DFT results

N8 V1 W7 [#156]
functional: SevenNet-0 (machine-learned potential)
formation energy: -0.38 eV atom⁻¹

AgGaSSe [P-6m2]
functional: PBE+D3(BJ)
electronic DOS in a window of about ±0.2 eV centered on the Fermi energy: 0.392 states/eV per atom

CdI2-type GeSe2, at the lattice parameters of SnSe2
functional: optB88-vdW
remark: doubtful
electronic DOS in a window of about ±0.2 eV centered on the Fermi energy: 0.378 states/eV per atom

Gd2 O3 [#191]
functional: DFT (r2SCAN)
remark: doubtful: it includes the strain energy of another functional's geometry
relative energy E_rel (reference: P-3m1 structure): 208.9 meV/atom

Al2 N5 Sc2 Y1 [#160], under biaxial strain of -2% in the (0001) plane
functional: DFT (PBEsol)
strain component in the direction normal to (0001): 0.807 %

Cd1 Pb1 Se2 [#156]
functional: PET-OMAD-S (machine-learned potential)
volume: 32.9 A^3/atom

H3 N1 O6 Sr2 [#189]
functional: TASK
remark: doubtful: the differences between the cells may be largely numerical noise or rounding
harmonic average of the effective mass of holes over crystal directions: 4.493 m₀

IrVO3 [R3c]
functional: DFT (PBE)
remark: not the ground state; doubtful: the gap is so narrow that the bands may be inverted
electron band mass: 2.13 m₀

rutile SnO2 [P42/mnm]
functional: rigid-ion Morse (force field)
volume: 12.0 A^3/atom
expt.: volume = 11.92 Å³/atom (diffraction)

In4Ga4P5As3 [Cm], +1.6% uniaxial strain along [010]
functional: PBE+D3(BJ)
electron band mass: 0.05 m₀

Hg3 S1 Te2 [#156], uniaxially strained by +1.5% along [0001]
functional: PBE+D3
volume: 32.5 A^3/atom

As1 Nb3 P2 [#8], Cm ordered phase, 42% dissimilar pairs
functional: DFT (r2SCAN)
formation energy: -0.99 eV atom⁻¹

Co2 Fe1 Ni3 [#10]
functional: DFT-LDA
shortest bond length from Co to its first coordination sphere: 2.402 Å
first-shell Co bond distance (max.): 2.449 Å

eta-Cu2In [#194], at 5 gigapascals
functional: DFT (PBEsol)
electronic DOS in a window of about ±0.2 eV centered on the Fermi energy: 0.186 states/eV per atom

Cs1 Nb1 O9 V3 [#31]
functional: DFT (r2SCAN)
maximum site-projected spin moment: 1.100 μB

Ag3 Cu1 In2 Sn2 [#6]
functional: DFT (PBE)
electronic DOS in a window of about ±0.2 eV centered on the Fermi energy: 0.390 states/eV per atom